{"compound": "In3Al3P4As2", "space_group": "Cm", "method": "PBEsol", "average electron effective mass [mₑ]": 0.14}
{"compound": "luzonite-type In0.75Ga0.25As", "space_group": "P-43m", "method": "PET-OMAD-S (machine-learned potential)", "volume [Å³/atom]": 27}
{"compound": "InFeO3", "space_group": "P6_3/mmc", "system": "+1.8% shear, axes [0001] and [11-20]", "method": "LDA", "electronic density of states near the Fermi level (within about 0.2 eV) [states/eV per atom]": 0.655, "spin polarization near the Fermi level [%]": -83.84, "maximum local spin moment [Bohr magnetons]": 2.198, "E_strain [meV/atom]": 1.020, "shear stress τ [GPa]": 1.675}
{"compound": "Mg3ZnO4", "space_group": "Pm-3m", "system": "-1.6% biaxial strain in the (001) plane", "method": "HSE06@PBE", "calculated energy gap [eV]": 4.0}
{"compound": "wurtzite AlP", "space_group": "P6_3mc", "experiment": "AlP (F-43m): band gap 2.5 eV (4 K, excitonic edge of the indirect gap)", "method": "HSE06@PBE", "calculated energy gap [eV]": 2.7}
{"compound": "ordered Hf0.5Ti0.5Se2", "space_group": "R-3m", "system": "pressure: 6 GPa", "method": "r²SCAN", "volume [Å³/atom]": 19}
{"compound": "ordered Si0.5Ge0.5", "space_group": "Cm", "experiment": "Si0.5Ge0.5 (alloy, amorphous): optical gap 1.43 eV (film, hydrogenated a-Si,Ge:H, about 50 at.% Ge, magnetron sputtered, Tauc plot)", "method": "LDA", "calculated energy gap [eV]": 0.5}
{"compound": "GaBNP", "space_group": "P-6m2", "method": "HSE06@PBE", "calculated energy gap [eV]": 0.6}
{"compound": "ordered Sn0.1Si0.4Ge0.5", "space_group": "R3m", "system": "biaxial ε∥ = +1%, (11-20) plane", "method": "PBE", "a [Å]": 4.067, "c lattice constant [Å]": 50.24, "ρ [g cm⁻³]": 4.145, "average nearest-neighbor distance [Å]": 2.462, "distance from tin to the closest atom in its first coordination shell [Å]": 2.584, "maximum first-shell Sn–neighbour separation r_max [Å]": 2.637}
{"compound": "MgFeO2", "space_group": "R-3m", "system": "+1% uniaxial deformation along [1-100]", "method": "PBE", "volume [Å³/atom]": 10}
{"compound": "NaCl-type KI", "experiment": "volume 44.09 Å³/atom (diffraction)", "method": "MACE-MPA-0 (machine-learned potential)", "volume [Å³/atom]": 46}
{"compound": "WSiC2", "space_group": "P3m1", "system": "ordered, space group P3m1, 25% unlike pairs", "method": "PET-OMat-S (machine-learned potential)", "ΔEf [eV per atom]": 0.2}
{"compound": "Sb2Se2Te", "space_group": "R-3m", "system": "biaxial ε∥ = +1%, (0001) plane", "method": "PBE+D3(BJ)", "E_strain [meV/atom]": 1.364, "mean biaxial stress (tension positive) [GPa]": 0.799}
{"compound": "Na2CaCo2F8", "space_group": "R-3m", "method": "PBE+U", "maximum local spin moment [Bohr magnetons]": 2.750}
{"compound": "Ba3PbMn4O12", "space_group": "P-3m1", "method": "PET-OMat-S (machine-learned potential)", "remark": "not the ground state", "volume [Å³/atom]": 13}
{"compound": "Ta3N5", "space_group": "Imm2", "system": "biaxial ε∥ = -1.5%, (001) plane", "method": "LDA", "calculated energy gap [eV]": 1.2}
{"compound": "half-Heusler MgAuSn", "space_group": "F-43m", "system": "+1.2% uniaxial strain along [110]", "experiment": "unstrained MgAuSn (F-43m): volume 21.95 Å³/atom (diffraction)", "method": "PET-OMAD-S (machine-learned potential)", "volume [Å³/atom]": 22}
{"compound": "Ru3Ir", "space_group": "Pmm2", "method": "r²SCAN", "maximum first-shell Ir–neighbour separation r_max [Å]": 2.719}
{"compound": "Ag3NiO3", "space_group": "P4_2/mnm", "method": "PBE+U", "volume [Å³/atom]": 13}
{"compound": "Sr2GaNbO6", "space_group": "P4/mmm", "system": "+3.6% shear, axes [100] and [001]", "method": "PBE", "E_strain [meV/atom]": 4.626, "shear stress τ [GPa]": 3.169}
{"compound": "Ru4Pd3", "space_group": "R3", "system": "pressure: 10 GPa", "method": "PBE", "volume [Å³/atom]": 14}
{"compound": "orthorhombic MgSiN2", "space_group": "Pna2_1", "system": "+2.4% shear, axes [001] and [010]", "method": "PBEsol", "hole eff. mass (directional harmonic avg.) [mₑ]": 1.374, "E_strain [meV/atom]": 2.335, "shear stress τ [GPa]": 2.924}
{"compound": "V2SnGeH2", "space_group": "Pmm2", "method": "PBE", "ΔEf [eV per atom]": 0.0}
{"compound": "GeC", "space_group": "F-43m", "system": "on the lattice of SiC", "method": "PBEsol", "hole eff. mass (directional harmonic avg.) [mₑ]": 0.373, "Voigt–Reuss–Hill shear modulus [GPa]": 171.0, "VRH Young's modulus [GPa]": 435.8, "stiffness matrix element C11 [GPa]": 465.0, "stiffness matrix element C12 [GPa]": 250.0}